DFT results

crystal & symmetry & system & experiment & theory & cell volume per atom [Å³/atom] \\
\hline
W$_{5}$Mo$_{4}$ & I4/mmm & -3% biaxial strain in the (100) plane & - & PET-OMAD-S (machine-learned potential) & 15.0 \\
NbRh$_{2}$Al$_{3}$ & P4/mmm & +2% biaxial strain in the (001) plane & - & DFT-LDA & 14.2 \\
BaRhAl$_{4}$Si$_{2}$ & P4/mmm & - & - & MS2 & 18.7 \\
Ba$_{3}$Mg$_{2}$ZnCu$_{6}$ & C2/m & - & - & GGA-PBEsol & 23.1 \\
LuTi$_{2}$Co$_{3}$ & P4/mmm & - & - & r²SCAN+rVV10 & 14.5 \\
HgZnSTe & I2$_{1}$2$_{1}$2$_{1}$ & - & - & DFT-LDA & 25.6 \\
Ca$_{2}$MoInN & P4/mmm & - & - & HSE06 hybrid DFT & 20.9 \\
Ti$_{4}$IrCu$_{3}$ & P4mm & - & - & DFT-LDA & 13.7 \\
Pt$_{3}$Rh & Pm-3m & at 6 GPa & - & HSE12s+SOC & 14.4 \\
cubic CaZrF6 & Fm-3m & - & - & GGA-PBEsol & 19.3 \\
RuPt & P4/nmm & - & - & DFT-LDA & 13.8 \\
TiTa2W3N6 & P3m1 & - & - & r²SCAN+D3(BJ) & 10.2 \\
HfGaAl & Pmma & - & - & r²SCAN+SOC & 17.2 \\
stannite Cu2HgGeS4 & I-42m & -1.5% uniaxial strain along [110] & unstrained Cu2HgGeS4 (I-42m): volume = 19.84 Å³/atom (diffraction) & r2SCAN meta-GGA & 19.8 \\
Sn$_{3}$SiS$_{4}$Te$_{4}$ & P1 & - & - & rVV10 & 31.9 \\
LaZnP & Cmcm & - & - & PET-OMat-S (machine-learned potential) & 21.1 \\